Computed values

Q: What does PET-OMat-S (machine-learned potential) give for Ni2PCl [P-4m2]?
A: The average volume per atom is 15.7 Å3/atom.

Q: What does PBE give for Mg2SnGeO6 [R3, no. 146]?
A: The average volume per atom is 10.9 Å3/atom.

Q: What does SevenNet-l3i5 (machine-learned potential) give for Ca2TaTiO6 [P4/mmm, no. 123] (at 2.5 GPa)?
A: The average volume per atom is 12.3 Å3/atom.

Q: What does SevenNet-l3i5 (machine-learned potential) give for full-Heusler MnCo2Si?
A: The average volume per atom is 11.2 Å3/atom.
As measured, MnCo2Si (Fm-3m) has a volume of 11.09 Å³/atom (diffraction).

Q: What does vdW-DF-cx give for SnZnO2 [P4mm, no. 99]?
A: The average volume per atom is 16.4 Å3/atom.

Q: What does PET-OMat-S (machine-learned potential) give for AgCu2In [F-43m, no. 216]?
A: The average volume per atom is 15.9 Å3/atom.

Task: estimate the MACE-MPA-0 (machine-learned potential) result for La2O3 [P6/mmm].
Answer: average volume per atom 22.9 Å3/atom
In experiments on La2O3 (Ia-3), the volume is 18.62 Å³/atom (diffraction).

Q: What does PET-OMat-S (machine-learned potential) give for ZrTi3O8 [Cmmm, no. 65] (-0.8% biaxial strain in the (010) plane)?
A: The average volume per atom is 11.1 Å3/atom.

Task: estimate the MACE-MPA-0 (machine-learned potential) result for Pd3Ag3Sn2 [Pmm2] (+3% biaxial strain in the (001) plane).
Answer: average volume per atom 18.2 Å3/atom

Task: estimate the r2SCAN result for Si11C [Pm, no. 6] (-0.5% biaxial strain in the (001) plane).
Answer: average volume per atom 18.1 Å3/atom

Task: estimate the PBEsol result for normal spinel Mg2SnO4 (at 2.5 GPa).
Answer: average volume per atom 11.1 Å3/atom

Task: estimate the PBE result for ZrTiO4 [I-4m2, no. 119].
Answer: average volume per atom 13.1 Å3/atom

Task: estimate the MACE-MPA-0+D3(BJ) (machine-learned potential) result for InGaAl2O6 [R3, no. 146].
Answer: average volume per atom 9.9 Å3/atom

Q: What does PBEsol give for TiZr2O6 [I4/mmm, no. 139]?
A: The average volume per atom is 10.3 Å3/atom.

Task: estimate the PBEsol result for Li8HfO6 [R-3] (-2.4% biaxial strain in the (11-20) plane).
Answer: average volume per atom 8.5 Å3/atom

Q: What does MACE-MPA-0 (machine-learned potential) give for LaLuAl2O6 [I-42m, no. 121] (+2% uniaxial strain along [110])?
A: The average volume per atom is 10.7 Å3/atom.